Simulation summary

In the lab, MnFe2O4 (Fd-3m) shows an ordered moment of 4.6 μB (spinel, powder, for Mn, 4.2 K, mean over tetrahedral A site, about 81% Mn, rest Fe, neutron diffraction).
Q: What does WC give for cubic MnFe2O4 (manganese ferrite) [Fd-3m, No. 227]?
A: The density of states within about 0.4 eV of the Fermi level is 0.721 states/eV per atom, the spin polarisation near the Fermi level is -68.87 % and the largest spin moment on one atom is 3.764 μB.

Task: estimate the r2SCAN meta-GGA result for orthorhombic MgSnSiO5 [Amm2, No. 38] (under uniaxial strain of +2.4% in the [001] direction, other dimensions fixed) (remark: doubtful).
Answer: hole mass (harmonic mean over directions) 2.766 m_e

Q: What does GFN1-xTB (tight binding) give for W2SSe3 [Pmn21] (-2.25% biaxial strain in the (001) plane) (remark: doubtful)?
A: The electron effective mass is 0.47 m_e.

In the lab, unstrained InAs (sphalerite, F-43m) shows a band gap of 0.36 eV (at Γ).
Task: estimate the HSE06 hybrid DFT result for ZB indium arsenide ((001) biaxial strain, ε_∥ = -4.5%, ε_⊥ = 0).
Answer: calculated band gap 0.89 eV

Q: What does r2SCAN+rVV10 give for C15 ZrMo2 [Fd-3m, No. 227] (ε_biax = +1.6% in the (001) plane)?
A: The density of states within about 0.2 eV of the Fermi level is 0.523 states/eV per atom.

Task: estimate the DFT (PBEsol) result for ZrWAl6 [C2/m] (+1% biaxial strain in the (001) plane).
Answer: density of states within about 0.2 eV of the Fermi level 0.332 states/eV per atom, energy relative to the unstrained cell 2.523 meV/atom and mean in-plane stress, positive in tension 2.394 GPa

Task: estimate the DFT (PBEsol) result for TiTaSiGe [Pmmm] (-4.5% biaxial strain in the (001) plane).
Answer: volume 14.9 Å³/atom

Task: estimate the PBE0 result for NdOBr [Cmme] (-0.75% uniaxial strain along [100]).
Answer: largest spin moment on one atom 2.836 μB

In experiments on TaS2 (P63/mmc), the plasma energy is 2.98 eV (roughly, in the basal plane, from the integrated optical conductivity, on a single crystal).
Task: estimate the PBE+D3(BJ) result for 1T-TaS2 [P-3m1].
Answer: density of states within about 0.2 eV of the Fermi level 0.465 states/eV per atom, mean Fermi velocity 5.598 10⁵ m/s, Drude plasma energy (mean over directions) 4.845 eV, Drude plasma energy (in the basal plane) 5.661 eV, Drude plasma energy (along c) 2.520 eV and resistivity times mean free path, ρλ (mean over directions) 12.69 10⁻¹⁶ Ω m²

Q: What does PET-OMat-S (machine-learned potential) give for rhombohedral SnSi4C5 [R3m, No. 160]?
A: The shear modulus (Hill average) is 153.5 GPa, the Young's modulus (Hill average) is 358.1 GPa, the elastic constant C11 is 390.0 GPa, the elastic constant C12 is 86.01 GPa, the elastic constant C13 is 45.72 GPa and the elastic constant C33 is 479.3 GPa.

Task: estimate the DFT (PBE) result for cubic barium zirconate (+1.5% [001]/[110] shear strain).
Answer: hole mass (harmonic mean over directions) 1.230 m_e, energy relative to the unstrained cell 0.847 meV/atom and shear stress 1.296 GPa

Task: estimate the DFT (PBEsol) result for orthorhombic Pb2SbVO6 [Amm2, No. 38].
Answer: longest distance from O to its first shell of neighbours 2.074 Å

Q: What does DFT (PBEsol) give for tetragonal La2NiZnSb4 [P-4m2, No. 115] (at p = 4 GPa)?
A: The density of states within about 0.2 eV of the Fermi level is 0.305 states/eV per atom.

Task: estimate the r2SCAN meta-GGA result for rhombohedral ZrSiC2 [R3m, No. 160] (uniaxial strain ε = +1.5% along [0001]).
Answer: static dielectric constant 18.6

Q: What does LAK give for rhombohedral Pb5SSe2Te2 [R3m, No. 160] (ε_biax = +2.4% in the (0001) plane)?
A: The hole mass (harmonic mean over directions) is 0.146 m_e.

Q: What does PBE+D3(BJ) give for orthorhombic Mo3ReS8 [Pmm2, No. 25]?
A: The volume is 17.2 Å³/atom.

Task: estimate the SevenNet-0 (machine-learned potential) result for monoclinic In3Ga3As5Sb [Pm, No. 6].
Answer: formation energy -0.24 eV/atom

Q: What does HSE03 give for cubic RbH (rubidium hydride) [Fm-3m, No. 225] (lattice parameters set to KH values)?
A: The calculated smallest direct gap is 3.470 eV.

Q: What does HSE06 hybrid DFT give for tetragonal PbGeSi14 [P-42m, No. 111]?
A: The calculated smallest direct gap is 0.595 eV.

Task: estimate the r2SCAN meta-GGA result for HfNbN2 [Pmmn].
Answer: density of states at the Fermi level 0.276 states/eV per atom

Experiment gives FeTe (P63/mmc) a volume of 17.67 Å³/atom (diffraction).
Q: What does rev-vdW-DF2 give for FeTe [Cmme]?
A: The volume is 21.8 Å³/atom.

Q: What does DFT (PBEsol) give for orthorhombic Zn5Se4Te [Imm2, No. 44]?
A: The volume is 23.5 Å³/atom.

Task: estimate the r2SCAN meta-GGA result for HfW2MoN4 [P-3m1].
Answer: density of states within about 0.2 eV of the Fermi level 0.333 states/eV per atom

Task: estimate the PET-OMat-S (machine-learned potential) result for LiAg2 [P6/mmm] (remark: without LO-TO splitting).
Answer: highest zone-center phonon 216 cm-1

Q: What does r2SCAN meta-GGA give for GaAl2B3N6 [P3m1] (+4.5% shear strain between [11-20] and [1-100]) (remark: without LO-TO splitting)?
A: The highest zone-center phonon is 1234 cm-1.

As measured, ZnSe (F-43m) has a shear modulus of 29.1 GPa, a Young's modulus of 71 GPa (Kodak Irtran 4), a Poisson's ratio of 0.28 (polycrystal, CVD) and a longitudinal speed of sound of 4.37 km/s.
Q: What does DFT (PBEsol) give for zinc-blende ZnSe [F-43m]?
A: The shear modulus (Hill average) is 28.82 GPa, the Young's modulus (Hill average) is 75.37 GPa, the energy relative to the wurtzite structure is -4.36 meV/atom, the Poisson's ratio (Hill average) is 0.308 and the longitudinal speed of sound in a polycrystal is 4.406 km/s.

Task: estimate the DFT (PBE) result for orthorhombic Pd2GeSi [Pmn21, No. 31] (uniaxial strain ε = +0.75% along [001]).
Answer: volume 15.8 Å³/atom

Task: estimate the DFT (PBEsol) result for CdMnSeTe [R3m] (spins alternating (0001) planes).
Answer: volume 28.9 Å³/atom

Task: estimate the DFT (PBEsol) result for orthorhombic V4GaAlB4 [Cmmm, No. 65].
Answer: density of states within about 0.2 eV of the Fermi level 0.929 states/eV per atom

Q: What does r2SCAN meta-GGA give for monoclinic CsAg3S2 [C2/m, No. 12]?
A: The formation energy is -0.53 eV/atom.

Task: estimate the DFT (PBEsol) result for HfWO4 [Pc].
Answer: volume 10.8 Å³/atom

Q: What does LAK give for monoclinic CrMnPGe [Cm, No. 8] (uniaxial strain ε = -3% along [100]) (remark: doubtful)?
A: The magnetic moment is 0.00 μB/atom.